DFT results

| Crystal | Symmetry | Case | expt. | Theory | Result |
|---|---|---|---|---|---|
| monoclinic C5H5BrCuIN2 | No. 14 | - | - | r2SCAN+rVV10 | energy above the hull (EAH) 239 meV per atom; E_coh per atom 4.53 eV per atom; volumetric mass density 3.16 g/cm3; ΔE_f with SOC -0.070 eV per atom |
| trigonal HgAsO3 | No. 162 | - | - | r2SCAN meta-GGA | NN As–O separation 1.84 Å; NN Hg–O separation 2.40 Å |
| tetragonal SrCoAl6 | No. 123 | - | - | r2SCAN meta-GGA | C11 143 GPa; C12 39.2 GPa; C13 50.4 GPa; C33 141 GPa; C44 52.0 GPa; C66 53.4 GPa |
| triclinic C12H12N4O4Zn | No. 2 | - | - | r2SCAN + spin-orbit coupling | SOC-induced valence-band spin splitting 0.00 meV; coefficient α of the SOC-induced valence-band spin splitting 0.00 eV Å; conduction band spin-splitting energy 0.00 meV; linear spin-splitting coefficient of the conduction band 0.00 eV Å |
| tetragonal Sc2MnGe2 | No. 127 | - | - | r2SCAN meta-GGA | ε_1 at 633 nm 4.4; ε″(633 nm) 13 |
| triclinic TlMoHCl6 | No. 1 | - | - | r2SCAN+U+rVV10 | NN H–Cl separation 1.42 Å; NN Mo–Cl separation 2.34 Å; NN Tl–Cl separation 3.21 Å |
| monoclinic BaMnSe2 | No. 14 | - | - | r2SCAN+rVV10 shifted to the HSE06 gap | long-wavelength refractive index 2.25; clamped-ion dielectric permittivity ε(∞) 5.07; refractive index at 589 nm 2.38; birefringence Δn at long wavelengths 0.074; birefringence at 589 nm 0.091; Abbe number (ν_d) 12 |
| monoclinic BiAsN | No. 12 | - | - | r2SCAN+rVV10 | average partial charge on bismuth by Bader partitioning 0.66 e; average partial charge on arsenic by Bader partitioning -0.64 e; average partial charge on nitrogen by Bader partitioning -0.03 e |
| Ag5(SeO4)F2 | Amm2 | - | - | r2SCAN meta-GGA | average partial charge on silver by Bader partitioning 0.62 e; average partial charge on selenium by Bader partitioning 2.69 e; average partial charge on oxygen by Bader partitioning -1.07 e; average partial charge on fluorine by Bader partitioning -0.75 e |
| monoclinic Pd3Ag2Au6 | No. 12 | - | - | r2SCAN meta-GGA | ⟨V_Bader⟩(Pd) 15.6 Å³; ⟨V_Bader⟩(Ag) 15.0 Å³; ⟨V_Bader⟩(Au) 17.8 Å³ |
| triclinic C2H9AsN4O4S | No. 2 | - | volume 10.75 Å³/atom (295 K, diffraction) | r2SCAN+rVV10 | mean atomic volume 10.2 Å^3/atom |
| triclinic MgSb2H4F16 | No. 2 | 121Sb Mössbauer spectrum | - | r2SCAN+rVV10 | δ(Sb) relative to InSb 10.00 mm/s; Sb quadrupole coupling constant 4.72 mm/s; V_zz at the Sb nucleus -10.8 ×10²¹ V/m²; quadrupole asymmetry parameter for antimony 0.59 |